Calculated properties

Within DFT (PBE), Rb<sub>4</sub>Pb<sub>9</sub> (I4mm, #107) is found to have a volume of 45 Å³ per atom. Measurements on Rb4Pb9 (P21/m) find a volume of 40.26 Å³/atom (diffraction).

Within DFT (HSE06), rhombohedral perovskite LaCrO₃ is found to have a band gap of the HSE06 run from which G0W0 starts of 4.49 eV.

Within linear response in PBEsol, ordered Ba<sub>0.5</sub>Sr<sub>0.5</sub>NbO<sub>3</sub> (Fm-3m, #225) is found to have an electron-phonon coupling λ of 0.21.

Within DFT (r2SCAN), K<sub>3</sub>Au<sub>3</sub>Bi<sub>2</sub> (R-3m, #166) is found to have an electronic permittivity by r2SCAN of 11.96.